formula	symmetry	system	method	remark	result	experiment
LuAu2In	Fm-3m	Pb substituting for In, 1 in 8	r²SCAN	-	average DOS within approximately ±0.4 eV of the Fermi level 0.336 states/eV per atom	-
Cu4Pt	Immm, orthorhombic	-	MEAM (force field)	without LO-TO splitting	highest phonon wavenumber at q = 0 (without LO–TO splitting) 205 1/cm	-
GaInN2	P3m1, trigonal	(11-20) facet, 10.0 Å film	HSE06@PBE	-	calculated smallest direct gap 1.746 eV	In0.5Ga0.5N (alloy, wurtzite, P63mc): band gap = 1.75 eV (film, 295 K, optical absorption)
CdMgTe2	P3m1, trigonal	(11-20) facet, 6.9 Å film	PBE+D4	-	ionization energy 5.59 eV	-
CsHO4S	P21/c, monoclinic	-	HSE06@PBE	-	calculated maximum gap around the Fermi energy 7.561 eV; calculated ε(lowest unoccupied) − ε(highest occupied) 7.561 eV	-
CaSnSr	Pnma, orthorhombic	-	vdW-DF-C09	-	formation energy -0.81 eV per atom	-
Ga3K2Mg3	R3m, rhombohedral	-	GGA-PBEsol	-	average DOS within approximately ±0.4 eV of the Fermi level 0.319 states/eV per atom	-
CN2Ti3	P-3m1, trigonal	(10-10) facet, 5.2 Å film	GGA-PBE	doubtful: it includes the strain energy of another functional's geometry	specific surface energy 3.10 J m⁻²	-
MnSe	-	(001) film, about 10 Å thick, with Fe for the outermost Mn	LDA	-	⟨dNN⟩ 2.411 Å; out-of-plane distance between the outermost atoms 7.857 Å; minimum distance d_min from a substitution site to any atom in the rest of the slab 2.381 Å	-
Co3Si2	P-6m2, hexagonal	-	r²SCAN+rVV10	-	average DOS within approximately ±0.2 eV of the Fermi level 0.627 states/eV per atom; spin polarisation near the Fermi level -26.18 %; highest spin moment of any atom 1.059 Bohr magnetons	-
As4Ga5Sb	Imm2, orthorhombic	-	r²SCAN	-	calculated smallest direct gap 0.531 eV	-
Be2CdTe4Zn	Cm, monoclinic	-	revPBE+D3	-	volume 26.4 Å³/atom	-